{"compound": "Ti₂TaAl₃", "space_group": "Cmmm", "system": "-3.6% uniaxial strain along [100]", "method": "SOGGA11", "volume [Å³/atom]": 16.7}
{"compound": "V₂NiAl₂B₂", "space_group": "Cmmm", "system": "-1% biaxial strain in the (001) plane", "method": "GGA-PBEsol", "volume [Å³/atom]": 10.4}
{"compound": "Ge₂Bi₂S₅", "space_group": "P3̄m1", "system": "+2.4% biaxial strain in the (0001) plane", "method": "optPBE-vdW", "volume [Å³/atom]": 25.0}
{"compound": "C₇H₅NO₅", "space_group": "P1̄", "method": "r2SCAN+D3(BJ)", "volume [Å³/atom]": 9.6, "observed": "volume = 9.91 Å³/atom (120 K, diffraction)"}
{"compound": "Ta₂Pt", "space_group": "I4/mmm", "method": "r²SCAN", "volume [Å³/atom]": 16.9}
{"compound": "YSc₂InN", "space_group": "P4/mmm", "method": "GGA-PBEsol", "volume [Å³/atom]": 18.7}
{"compound": "Mg₂SnSe₄", "space_group": "Fd3̄m", "system": "+0.8% biaxial strain in the (001) plane", "method": "MS0", "volume [Å³/atom]": 25.1}
{"compound": "Zr5Al3", "space_group": "I4/mcm", "system": "-1.5% uniaxial strain along [001]", "method": "GGA-PBEsol", "volume [Å³/atom]": 19.9}
{"compound": "Ge3Sn3Si2", "space_group": "Cm", "system": "+1.5% biaxial strain in the (001) plane", "method": "r²SCAN", "volume [Å³/atom]": 26.7}
{"compound": "InGa2AlP2N2", "space_group": "P2", "system": "+2% uniaxial strain along [010]", "method": "GGA-PBEsol", "volume [Å³/atom]": 16.4}
{"compound": "HFeOSe", "space_group": "Pm", "method": "GGA-PBEsol", "volume [Å³/atom]": 12.7}
{"compound": "CuHfN2", "space_group": "I41/amd", "method": "GGA-PBEsol", "volume [Å³/atom]": 11.2}
{"compound": "CoRu2", "space_group": "Cmcm", "method": "r²SCAN", "volume [Å³/atom]": 12.4}
{"compound": "LaAg₂Pb₂", "space_group": "I4/mmm", "method": "r²SCAN", "volume [Å³/atom]": 26.6}
{"compound": "hcp nickel", "space_group": "P6₃/mmc", "method": "rMS-RPBEl", "volume [Å³/atom]": 10.6, "observed": "Ni (Fm-3m): volume = 10.94 Å³/atom (diffraction)"}
{"compound": "PtAg₃Cu₄", "space_group": "Pmm2", "system": "+1% biaxial strain in the (100) plane", "method": "GGA-PBEsol", "volume [Å³/atom]": 13.9}
{"compound": "CsRbPdC2", "space_group": "P3m1", "method": "GGA-PBEsol", "volume [Å³/atom]": 27.1}
{"compound": "Gd4BiSbO4", "space_group": "P4/mmm", "method": "MACE-MPA-0 (machine-learned potential)", "volume [Å³/atom]": 20.8}
{"compound": "Rh2BiAsS2", "space_group": "P21", "method": "PET-OMat-S (machine-learned potential)", "volume [Å³/atom]": 18.4}
{"compound": "dreyerite (bismuth orthovanadate)", "system": "+1.5% uniaxial strain along [001]", "method": "r²SCAN", "volume [Å³/atom]": 14.4, "observed": "unstrained BiVO4 (I41/amd): volume = 14.63 Å³/atom (diffraction)"}
{"compound": "La₂NiGa₄Ge₂", "space_group": "I4/mmm", "method": "MACE-MPA-0 (machine-learned potential)", "volume [Å³/atom]": 21.1}
{"compound": "NbMoAl₆", "space_group": "P4/mmm", "method": "r²SCAN", "volume [Å³/atom]": 15.3}
{"compound": "L12 VRh₃", "system": "+1.6% biaxial strain in the (111) plane", "method": "r²SCAN", "volume [Å³/atom]": 13.8, "observed": "unstrained VRh3 (Pm-3m): volume = 13.66 Å³/atom (diffraction)"}
{"compound": "NaCaScF₆", "space_group": "P3", "method": "HSE", "volume [Å³/atom]": 11.4}
{"compound": "C₆H₈P₂", "space_group": "P2₁/c", "method": "rVV10", "volume [Å³/atom]": 10.3}
{"compound": "1T-vanadium(IV) selenide", "system": "at 0.5 GPa", "method": "r2SCAN+D3(BJ)", "volume [Å³/atom]": 20.0}
{"compound": "Fe₂Ni₃Ge", "space_group": "P3̄m1", "method": "DFT-LDA", "volume [Å³/atom]": 10.8}
{"compound": "TaNbO₅", "space_group": "Immm", "method": "GGA-PBEsol", "volume [Å³/atom]": 13.8}
{"compound": "CoAl₆Ge₂", "space_group": "P6̄", "system": "-4.5% uniaxial strain along [11-20]", "method": "GGA-PBEsol", "volume [Å³/atom]": 16.1}
{"compound": "TiVGe₂", "space_group": "Pmm2", "system": "-3% biaxial strain in the (100) plane", "method": "GGA-PBEsol", "volume [Å³/atom]": 14.7}
{"compound": "Ni₅TlAs", "space_group": "P4/mmm", "method": "r²SCAN", "volume [Å³/atom]": 13.1}
{"compound": "La4Zn3Cu", "space_group": "Pmm2", "method": "GGA-PBEsol", "volume [Å³/atom]": 24.7}